formula; symmetry; system; method; result; measured
KAg2As2; I4/mmm; -; r²SCAN, with independent particles; "film's extinction coefficient k at 193 nm 1.64; film's refractive index n at 193 nm 1.62"; -
bismuth telluroiodide; P3m1, #156; -; Boltzmann equation in r²SCAN+D4; "share of the lattice thermal conductivity that is tunnelling between modes at 300 K by the Boltzmann equation in r2SCAN 0.95 %; mean lattice thermal conductivity at 300 K by the Boltzmann equation in r2SCAN 2.27 W/(m K); mean width of the phonons, as a share of their frequency, in r2SCAN with dispersion forces at 300 K 1.7 %; lattice thermal conductivity in its worst direction at 300 K by the Boltzmann equation in r2SCAN 0.64 W/(m K); ratio of the lattice thermal conductivity in r2SCAN with dispersion forces at 300 K in the best direction to that in the worst 4.82"; thermal conductivity 1 W/(m K) (polycrystal, 300 K, less the electrons' part, laser flash with Dulong-Petit heat capacity)
Cu2HgGeSeS3; Cm; temperature: 300, mass of: Hg, mass: 65.4; Boltzmann equation in r²SCAN, with Hg's mass set to 65.4; "mean lattice thermal conductivity at 300 K by the Boltzmann equation in r2SCAN, with one element's mass changed 2.50 W/(m K); lattice thermal conductivity in its best direction at 300 K by the Boltzmann equation in r2SCAN, with one element's mass changed 2.92 W/(m K); lattice thermal conductivity in its worst direction at 300 K by the Boltzmann equation in r2SCAN, with one element's mass changed 1.83 W/(m K); ratio of the best direction's lattice thermal conductivity to the worst's at 300 K by the Boltzmann equation in r2SCAN, with one element's mass changed 1.60; mean lattice thermal conductivity with one isotope of each element at 300 K by the Boltzmann equation in r2SCAN, with one element's mass changed 2.51 W/(m K); mean width of the phonons, as a share of their frequency, at 300 K by the Boltzmann equation in r2SCAN, with one element's mass changed 3.92 %"; -
2H-tungsten disulfide; P63/mmc, #194; -; optB86b-vdW; formation energy -0.89 eV/atom; formation enthalpy -62 kcal/mol (298 K)
Cu2ZnO4; I41/amd, #141; temperature: 300, mass of: Zn, mass: 112.4; Boltzmann equation in r²SCAN+U, with Zn's mass set to 112.4; "share of the lattice thermal conductivity that is tunnelling between modes at 300 K by the Boltzmann equation in r2SCAN+U, with one element's mass changed 3.66 %; share of the heat-carrying phonons' scattering that is by four-phonon collisions at 300 K by the Boltzmann equation in r2SCAN+U, with one element's mass changed 6.3 %; free path beyond which half of the heat is carried at 300 K by the Boltzmann equation in r2SCAN+U, with one element's mass changed 39.3 nm; lattice thermal conductivity along a at 300 K by the Boltzmann equation in r2SCAN+U, with one element's mass changed 25.68 W/(m K); lattice thermal conductivity along b at 300 K by the Boltzmann equation in r2SCAN+U, with one element's mass changed 25.68 W/(m K); lattice thermal conductivity along c at 300 K by the Boltzmann equation in r2SCAN+U, with one element's mass changed 6.14 W/(m K)"; -
Ti5Al3N; P63/mcm, #193; -; DFT (r2SCAN); "mean ε2 of the transitions between bands from 800 to 2500 nm 36.6; mean absorption of a small sphere in water from 700 to 1350 nm 4.4 μm² per μm³; mean absorption of a small sphere in water from 400 to 700 nm 18.0 μm² per μm³"; -
CuCd2AlS4; I-4, #82; -; r²SCAN+rVV10; volume 21.3 Å³/atom; -
YCu4In; F-43m, #216; -; r²SCAN, with independent particles; "film's extinction coefficient k at 193 nm 2.07; film's refractive index n at 193 nm 0.95; thickness for an optical density of 3 at 193 nm 55 nm"; -
Ba3Ni2O6; I4/mmm, #139; -; Meep, on r²SCAN; "wire-grid extinction ratio at 365 nm 4.1 dB; wire-grid transmittance at 365 nm 74 %"; -
Ga3AsTeSe2; Cm, #8; -; hybrid DFT (HSE06); calculated least direct gap 1.48 eV; -
Pd3B; Pnma, #62; -; DFT (r2SCAN); volume 12.7 Å³/atom; volume 12.49 Å³/atom (diffraction)
Th2Rh6Be; Fm-3m; -; DFT (r2SCAN); calculated band gap 0.00 eV; -
pyroxene-type BiGaO3; -; -; r²SCAN+rVV10; "electrons' distance to the next band at their edge 1.86 eV; holes' least distance to the next band, among the states near their edge 0.09 eV; hole mass in the lightest direction 1.33 mₑ; hole mass in the heaviest direction 1.92 mₑ; distance from the holes' edge to the other spin's 0.00 eV; holes' distance to the next band at their edge 0.56 eV"; -
CuAlSnS4; P4122; temperature: 300; r²SCAN+rVV10; "lattice thermal conductivity in its best direction at 300 K by the Boltzmann equation in r2SCAN 6.69 W/(m K); mean lattice thermal conductivity with one isotope of each element at 300 K by the Boltzmann equation in r2SCAN 6.24 W/(m K); share of the heat-carrying phonons' scattering that is by four-phonon collisions at 300 K by the Boltzmann equation in r2SCAN 5.2 %; free path beyond which half of the heat is carried at 300 K by the Boltzmann equation in r2SCAN 169.2 nm; lattice thermal conductivity along a at 300 K by the Boltzmann equation in r2SCAN 5.95 W/(m K); lattice thermal conductivity along b at 300 K by the Boltzmann equation in r2SCAN 5.95 W/(m K)"; -
Mo5GaC2(011) surface; Immm, #71; -; DFT (r2SCAN); surface energy 2.58 J/m2; -
CaGa2Te4; Cccm, #66; -; Boltzmann equation in r²SCAN+rVV10; "share of the lattice thermal conductivity that is tunnelling between modes at 300 K by the Boltzmann equation in r2SCAN 6.64 %; ratio of the best direction's lattice thermal conductivity to the worst's at 300 K by the Boltzmann equation in r2SCAN 2.07; lattice thermal conductivity in its worst direction at 300 K by the Boltzmann equation in r2SCAN 1.09 W/(m K); mean width of the phonons, as a share of their frequency, at 300 K by the Boltzmann equation in r2SCAN 2.51 %; mean lattice thermal conductivity in r2SCAN with dispersion forces at 300 K 1.48 W/(m K)"; -
TiGeO4; I41md; -; DFT (r2SCAN); "electronic permittivity 5.57; lowest optical vibration at Γ 61 cm⁻¹; highest vibration at Γ, with the longitudinal shift 831 cm⁻¹; mean frequency of the polar vibrations 68 cm⁻¹"; -
double perovskite barium ytterbium niobate; -; -; DFT (r2SCAN); "density 7.13 g/cm³; energy above competing phases -76 meV/atom; cohesive energy 6.26 eV/atom"; -
Co(SO4)F; P-1, #2; -; hybrid DFT (HSE06); calculated band gap 2.82 eV; -
zincblende zinc telluride; -; temperature: 900, bands: hse06, carriers: electrons, doping: 19; r²SCAN's bands fitted to HSE06's (with spin-orbit coupling); band gap of the bands used, in HSE06 with spin-orbit coupling 2.02 eV; -
Na2ZnSiTe4; I-42m, #121; -; r²SCAN+rVV10; "shear modulus 11 GPa; Young's modulus 29 GPa"; -
Y2Ge3; Immm; (010) surface; DFT (r2SCAN); work function 4.18 eV; -
CuCdGaS3; Cm, #8; -; Boltzmann equation in r²SCAN+rVV10; "share of the lattice thermal conductivity that is tunnelling between modes at 300 K by the Boltzmann equation in r2SCAN 1.00 %; ratio of the best direction's lattice thermal conductivity to the worst's at 300 K by the Boltzmann equation in r2SCAN 1.41; lattice thermal conductivity in its worst direction at 300 K by the Boltzmann equation in r2SCAN 5.24 W/(m K); mean width of the phonons, as a share of their frequency, at 300 K by the Boltzmann equation in r2SCAN 2.00 %; mean lattice thermal conductivity at 300 K by the Boltzmann equation in r2SCAN 6.21 W/(m K)"; -
ThRu3C; Pm-3m, #221; -; DFT (r2SCAN); resistivity at 300 K 11.5 μΩ cm; -